When GaB5P6 in Cm is calculated with MACE-MPA-0 (machine-learned potential), the enthalpy of formation is -0.27 eV atom⁻¹.
We ran DFT (LDA) on LiMg₂Hg in Fm3̄m and found that its D(E) averaged from about 0.2 eV below to about 0.2 eV above E_F is 0.255 states/eV per atom and its avg. Fermi velocity v_F is 11.10 10⁵ m/s.
When SiGe in P6₃mc is calculated with DFT-PBEsol (remark: without LO-TO splitting), the maximum zone-center phonon frequency (no LO-TO splitting) is 482 cm-1. When Si0.5Ge0.5 (diamond-type random alloy, Fd-3m) is measured, the highest zone-centre phonon is 490 cm⁻¹ (film, 300 K, Raman scattering).
We ran DFT-PBEsol on ScAlN2 in P3m1 (on the lattice of InAlN2) and found that its mean distance to the closest neighbouring atom is 1.974 angstrom and its ⟨d_NN⟩ (Sc site, 4-fold coordination) is 2.088 angstrom.
We ran PET-OMat-S (machine-learned potential) on InAl₃N₄ in P3m1 (-3.6% uniaxial strain along [0001], other dimensions held) and found that its lowest zone-centre optic mode frequency (negative when imaginary) is 97.25 cm-1.
We ran DFT-PBE on TiGe₂O₆ in C222 and found that its calculated band gap is 3.84 eV.
When Zn₃InScO₆ in R3m is calculated with DFT (LDA), the mean atomic volume is 12.1 Å3/atom.
We ran DFT-PBEsol on Sr₂ZrTiO₆ in P4mm (on the lattice of Ba2ZrTiO6) and found that its lowest zone-centre optic mode frequency (negative when imaginary) is 69.74 cm-1, its average ε_∞ is 4.964, its zero-frequency electronic refractive index (directional average) is 2.228 and its n_e − n_o is -0.088.
When Mg₂TiSiO₆ in R3 is calculated with DFT-PBE, the enthalpy of formation is -2.75 eV atom⁻¹.
We ran DFT-PBEsol on CdGa9 in Amm2 (at 2.5 GPa) and found that its D(E) averaged from about 0.2 eV below to about 0.2 eV above E_F is 0.373 states/eV per atom.
When Hg3SSe2 in I-4m2 (on the lattice of Cd3SSe2) is calculated with DFT-PBE, the compression modulus is 53 GPa.
When RuCo₂Ni₂Si₁₀ in I4mm (at 4 GPa) is calculated with DFT-PBEsol, the mean atomic volume is 12.8 Å3/atom.
We ran DFT-PBEsol on MnFe₂ in C2/m (remark: doubtful) and found that its net magnetic moment μ is 0.00 μB per atom.
We ran DFT-r2SCAN on GaBP₂ in R3m and found that its enthalpy of formation is -0.23 eV atom⁻¹.
We ran MACE-MPA-0 (machine-learned potential) on TiCrC2 in R-3m and found that its shear modulus (VRH average) is 167.7 GPa, its Hill Young's modulus E_H is 418.4 GPa, its single-crystal elastic constant C11 is 464.1 GPa, its single-crystal elastic constant C12 is 158.2 GPa, its single-crystal elastic constant C13 is 182.0 GPa and its single-crystal elastic constant C33 is 519.6 GPa.
We ran DFT-r2SCAN on B1 ZrN and found that its enthalpy of formation is -1.99 eV atom⁻¹. In experiments on ZrN (Fm-3m), the formation enthalpy is -87 kcal/mol (298 K).
When 2H-SiC in P63mc is calculated with non-SCC DFTB (tight binding), the mean atomic volume is 10.6 Å3/atom. Measurements on it find a volume of 10.34 Å³/atom (diffraction).
We ran DFT-PBEsol on MnP-type NiSi in Pnma (at 5 GPa) and found that its lowest zone-centre optic mode frequency (negative when imaginary) is 162.7 cm-1.
We ran DFT (LDA) on Pb₃C₂Ge in P3m1 and found that its mean atomic volume is 20.9 Å3/atom.
We ran DFT-PBEsol on Ti8Mo4CN3 in P-3m1 and found that its D(E) averaged from about 0.4 eV below to about 0.4 eV above E_F is 0.874 states/eV per atom.
We ran MACE-MPA-0+D3(BJ) (machine-learned potential) on MgCd2HgTe4 in Cm (remark: without LO-TO splitting) and found that its maximum zone-center phonon frequency (no LO-TO splitting) is 238 cm-1.
When Nb3WO8 in Immm (at 20 GPa) is calculated with MS2, the D(E) averaged from about 0.4 eV below to about 0.4 eV above E_F is 0.412 states/eV per atom.
When HfCoNiSi₂ in I4̄m2 (+3.6% biaxial strain in the (110) plane) is calculated with DFT-PBEsol, the ε_zz (z normal to the (110) plane) is -2.470 %.
When CrV₃O₆F₂ in Amm2 is calculated with DFT-r2SCAN, the net magnetic moment μ is 0.58 μB per atom.